With DFT-LDA, we obtain for delafossite CuGaO2 (R-3m) a calculated electronic band gap of 0.95 eV. As measured, it has a band gap of 2.55 eV (powder, optical absorption).

Calculations on Ti2NbVN4 (titanium niobium vanadium nitride) (Cmmm) with GGA-PBEsol yield a lowest zone-center optical phonon frequency (negative if imaginary) of 108.0 cm-1.